{"compound": "CsScS2", "space_group": "P63/mmc", "system": "-1.5% uniaxial strain along [1-100]", "method": "PBEsol", "volume [Å³/atom]": 24.7}
{"compound": "thortveitite-type yttrium pyrosilicate", "system": "+1.5% equibiaxial strain in (100)", "lab value": "unstrained Y2Si2O7 (C2/m): volume = 12.92 Å³/atom (280 K, diffraction)", "method": "PBEsol", "volume [Å³/atom]": 13.2}
{"compound": "tetragonal RbFeSe2", "space_group": "#119", "method": "HSE06", "remark": "not the ground state; doubtful: it relaxed to a cell whose proportions differ from the given one's by over 8%", "volume [Å³/atom]": 28.7}
{"compound": "orthorhombic Cs2SiAsP", "space_group": "#46", "method": "r2SCANh", "volume [Å³/atom]": 34.7}